formula & system & theory & remark & result & expt. \\
\hline
wurtzite silicon carbide & -1.5% (0001) biaxial strain & PBE & without LO-TO splitting & highest zone-center phonon 830 cm⁻¹ & unstrained SiC (3-layer polytype, F-43m): highest zone-centre phonon 795 cm⁻¹ (Raman) \\
Bi2Se2Te & atomically thin sheet & PBE & - & hole mass (harmonic mean over directions) 0.795 m_e & - \\